First-principles data

tetragonal B₂S₂Te (I4₁md, No. 109) by PET-MAD-S 1.6 (machine-learned potential) => volume 17 Å³ per atom
tetragonal La₂NiIn₈ (P4/mmm, No. 123) by GGA-PBE => largest spin moment on one atom 0.000 μB
MgZnZr4O10 (Amm2) by r²SCAN => lowest optical phonon at the zone centre (negative if imaginary) 61.76 cm⁻¹
monoclinic lead tellurite (P2₁/m, No. 11), +2% uniaxial strain along [010] by r²SCAN => volume 18 Å³ per atom [expt.: unstrained PbTeO3 (C2/c): volume 17.46 Å³/atom (295 K, diffraction)]
monoclinic Ga₂Al₂N₃Sb (Pm, No. 6), -1.5% biaxial strain in the (001) plane by DFT-LDA => calculated band gap 0.0 eV
orthorhombic ordered Sn₀.₂₅Si₀.₇₅O₂ (Cmmm, No. 65) by GGA-PBEsol => formation energy -2.5 eV per atom
rhombohedral ordered InP₀.₈As₀.₂ (R3m, No. 160), +1.5% biaxial strain in the (0001) plane by GGA-PBE => lattice constant a 4.309 Å, lattice constant c 51.58 Å, density 4.642 g/cm³, mean distance to the nearest neighbour 2.595 Å, shortest distance from In to its first shell of neighbours 2.583 Å, longest distance from In to its first shell of neighbours 2.673 Å
SnSi7 (P-43m) by DFT-LDA => bulk modulus 88 GPa